First-principles data

1. OPTcTh [P4/nmm, no. 129]: PBEsol, fully quasi-harmonic PBEsol orientation-averaged coefficient of linear thermal expansion α at room temperature in the full quasiharmonic approximation 7.2 ×10⁻⁶ K⁻¹
2. matlockite-type ClFSr: r²SCAN+D3 atomic volume 19 Å³ per atom; vs experimental value: volume = 19.74 Å³/atom (diffraction)
3. BiO₆Sb₃ [P1, no. 1]: r2SCAN meta-GGA ε_elec from r2SCAN 4.93
4. MgBe2Ta2N4 [R-3m]: r²SCAN+rVV10 computed E_P at the smallest direct gap 0.95 eV
5. Li4BaSb2 [R-3m]: r2SCAN meta-GGA net magnetization 0.0 μ_B/atom
6. lithium rhodium germanide Li₄RhGe [Immm, no. 71]: r2SCAN meta-GGA lowest principal resistivity ρ_min at room temperature (phonon scattering only) 8.47 μΩ·cm
7. LiTlSe [Pnma]: HSE06+D3 net magnetization 0.0 μ_B/atom
8. intermetallic Th₂RuZn [Fm-3m, no. 225]: r2SCAN meta-GGA atomic volume 23 Å³ per atom